First-principles data

- AgHg3Te3I (Amm2): DFT-r2SCAN formation energy -0.2 eV per atom
- NaMgCoH6 (F-43m): DFT-r2SCAN formation energy -0.1 eV per atom
- K2Cu2ThS4 (C2/m): DFT-r2SCAN formation energy -1.4 eV per atom
- Ti3Rh2In3 (P-62m): DFT-r2SCAN formation energy -0.6 eV per atom
- AcBiSb2O8 (C2): DFT-r2SCAN formation energy -2.0 eV per atom
- Hf2Bi (I4/mmm): rev-vdW-DF2 formation energy -0.1 eV per atom
- ErPO4 (Cmcm): DFT-r2SCAN formation energy -3.3 eV per atom; vs expt.: ErPO4 (I41/amd): formation enthalpy -3.429 eV/atom (powder, 298 K, oxide-melt drop solution calorimetry)
- LiSbS2 (I41/amd): DFT-PBEsol formation energy -0.7 eV per atom